Calculated properties

[GGA-PBE] CsBiF6 [R-3] (remark: doubtful; without LO-TO splitting): maximum zone-center phonon frequency (no LO-TO splitting) = 510 cm-1
[GGA-PBEsol] Ni10Zn3Si3 [Amm2], -0.75% biaxial strain in the (010) plane: d_max from Ni to its first coordination shell = 2.780 Å, out-of-plane strain ε_⊥ for the (010) orientation = 1.138 %
[PBE+D3(BJ)] ReS2TaTe2 [P3m1, no. 156], (0001)-plane biaxial strain: -1.5%: unit cell dimension a = 3.343 Å, unit cell dimension c = 12.60 Å, density = 9.348 g/cm³, average nearest-neighbor distance ⟨d_NN⟩ = 2.528 Å, shortest bond length from Ta to its first coordination sphere = 2.452 Å, d_max from Ta to its first coordination shell = 2.767 Å
[DFT-LDA] argutite (GeO2), under 16 GPa: frequency of the lowest Γ-point optical mode (negative values denote imaginary frequencies) = 113.2 cm-1, average electronic part of the relative permittivity = 4.043, mean long-wavelength refractive index = 2.011, birefringence Δn (n_e − n_o) = 0.079; vs experimental value: GeO2 (P42/mnm) at ambient pressure: electronic permittivity = 4.4 (along c); GeO2 (hexagonal, P3121) at ambient pressure: size of the birefringence = 0.04; GeO2 (tetragonal, rutile, P42/mnm) at ambient pressure: refractive index = 2.05